Simulation summary

When rock-salt ZrN in Fm-3m is calculated with optB86b-vdW, the V/N is 12 A^3/atom. When it is measured, the volume is 11.99 Å³/atom (diffraction).
We ran DFT-LDA on ZnAsS in No. 62 and found that its V/N is 21 A^3/atom.
We ran PET-OMat-S (machine-learned potential) on CaZrSn2Si2 in Imm2 and found that its V/N is 24 A^3/atom.
When ordered Hf0.25Zr0.25Ti0.5Si in No. 6 (-1.5% uniaxial strain parallel to [010]) is calculated with PET-OMAD-S (machine-learned potential), the V/N is 16 A^3/atom.
We ran rev-vdW-DF2 on BAs in No. 194 and found that its V/N is 18 A^3/atom. In the lab, BAs (F-43m) shows a volume of 13.63 Å³/atom (diffraction).
We ran GGA-PBEsol on HfCoNiSi2 in No. 119 (under biaxial strain of +1.2% in the (001) plane) and found that its V/N is 13 A^3/atom.
When K3GaP2 in C2/c is calculated with GGA-PBE, the V/N is 38 A^3/atom.
When GaNbO2Se2 in No. 65 is calculated with CHGNet 0.3.0 (machine-learned potential), the V/N is 17 A^3/atom.
When ordered Ta0.5Nb0.5P in No. 44 is calculated with GGA-PBE, the V/N is 16 A^3/atom.
We ran r2SCAN+D3(BJ) on HgBr2 in P42/nmc (-3% biaxial strain in the (001) plane) and found that its V/N is 33 A^3/atom. Experiment gives unstrained HgBr2 (Cmc21) a volume of 32.73 Å³/atom (diffraction).
We ran MACE-MPA-0 (machine-learned potential) on BaSnHf2O6 in No. 123 and found that its V/N is 15 A^3/atom.
We ran DFT-LDA on Pb3HgS4 in No. 166 and found that its V/N is 24 A^3/atom.
When 10H-SiC in No. 156 (+2% uniaxial strain parallel to [1-100]) is calculated with PET-OMAD-S (machine-learned potential), the V/N is 10 A^3/atom. As measured, unstrained SiC (P3m1) has a volume of 10.34 Å³/atom (diffraction).
When Ni3Ag3Sn2 in No. 6 (under biaxial strain of +1% in the (001) plane) is calculated with DFT-LDA, the V/N is 15 A^3/atom.
We ran GGA-PBEsol on KTlAl2F8 in No. 65 and found that its V/N is 14 A^3/atom.
When Al2PAs in R3m (+1.5% uniaxial strain along [0001]) is calculated with r2SCAN+D4, the V/N is 22 A^3/atom.